Simulation summary

[DFT-LDA] HfScV₂Al₄Sb₄ in No. 21, periodic 2/2 multilayer: formation enthalpy = -0.18 eV per atom
[DFT (PBE)] CrS₂ in No. 122: unit cell dimension a = 5.512 Å, c-axis length = 9.732 Å, density = 2.609 g/cc, mean distance to the closest neighbouring atom = 2.179 Å, mean separation ⟨d⟩ between chromium and its 4 closest neighbors = 2.179 Å
[PBE+D3(BJ)] MoSSe, sheet, 180°-twisted bilayer, Se-on-S stacking: calculated E_gap = 1.02 eV
[SevenNet-l3i5 (machine-learned potential)] Ga₂AlBN₂As₂ in No. 6, periodic 1/1 multilayer: atomic volume = 15.0 A^3/atom
[MACE-MPA-0 (machine-learned potential)] PbSnSSe in No. 25: shear modulus (VRH average) = 13.23 GPa, isotropic Young's modulus in the Voigt–Reuss–Hill (VRH) scheme = 35.80 GPa, maximum zone-centre vibrational frequency of the computational cell = 160.9 1/cm, ν (Hill average) = 0.353, longitudinal wave velocity of the polycrystalline aggregate = 3.017 km/s, polycrystalline transverse sound velocity = 1.438 km/s
[HSEsol] double perovskite Ba₂MnWO₆ in No. 225: largest local magnetic moment (spin contribution) = 4.529 Bohr magnetons; vs experiment: ordered moment = 4.5 μB (cubic double perovskite, for Mn, 2 K, neutron powder diffraction)
[RPBE] Mg₃In₃Ge₂ in No. 6: N(E) within ~0.4 eV of E_F = 0.396 states/eV per atom
[MACE-MPA-0 (machine-learned potential)] RbNbO₃ in No. 99: atomic volume = 18.0 A^3/atom; vs experiment: RbNbO3 (P-1): volume = 17.27 Å³/atom (diffraction)
[HSE06 hybrid DFT] ZrS2, sheet, two layers, turned 180°, S over Zr (remark: doubtful): E_vac − E_CBM = 5.20 eV
[SevenNet-0 (machine-learned potential)] ordered Sc₀.₅Al₀.₅N in No. 12: atomic volume = 10.2 A^3/atom
[r2SCAN meta-GGA] CoNiCu₂Al₄ in No. 123, periodic 1/1 multilayer: net spin moment = 0.07 Bohr magnetons per atom
[DFT (PBEsol)] CoAgCu₂ in No. 139 (remark: not the ground state): density = 9.748 g/cc, mean distance to the closest neighbouring atom = 2.584 Å, unit cell dimension a = 3.754 Å, c-axis length = 7.105 Å, mean separation ⟨d⟩ between cobalt and its 12 closest neighbors = 2.608 Å